orthorhombic strontium titanium trioxide (Amm2, No. 38) (at 6 GPa) was studied in GGA-PBEsol (remark: without LO-TO splitting), where its ω_max(Γ) equals 570 cm^-1. When SrTiO3 (cubic perovskite, Pm-3m) at ambient pressure is measured, the highest zone-centre phonon is 546 cm⁻¹ (earlier experimental reports).